DFT results

## IrRu4W (space group Amm2)
DFT-PBEsol results
calculated band gap Eg: 0.0 eV

## Mo2S3Te (space group Imm2), -1.6% uniaxial strain along [100]
PBE+D3(BJ) results
total energy per atom referenced to zero strain: 3.152 meV/atom
uniaxial stress (tension positive): -3.209 GPa

## SrZn5 (space group P6/mmm)
WC results
average volume per atom: 18 Å^3/atom
experiment: SrZn5 (Pnma): volume 19.59 Å³/atom (diffraction)

## TiHfPb2O6 (space group P4mm)
DFT-r2SCAN results
average volume per atom: 13 Å^3/atom

## PdCuSn8 (space group C222), +2.4% uniaxial strain along [100], other dimensions held
DFT-PBE results
average DOS within approximately ±0.2 eV of the Fermi level: 0.428 states/eV per atom
uniaxial stress (tension positive): 1.588 GPa

## NaK3Te2O6 (space group P-3), biaxial ε∥ = -3.6%, (0001) plane
r²SCAN+D4 results
conduction-band effective mass: 1.16 m_0

## HfZr2TiO8 (space group Pmm2)
DFT-PBEsol results
cell parameter a: 3.528 Å
lattice parameter b: 3.530 Å
c-axis length: 10.29 Å
ρ: 6.955 g cm⁻³
mean nearest-neighbour distance: 2.026 Å

## InLiCl4 (space group R-3m), at p = 4 GPa
DFT-PBE results
remark: without LO-TO splitting
highest phonon wavenumber at q = 0 (without LO–TO splitting): 343 1/cm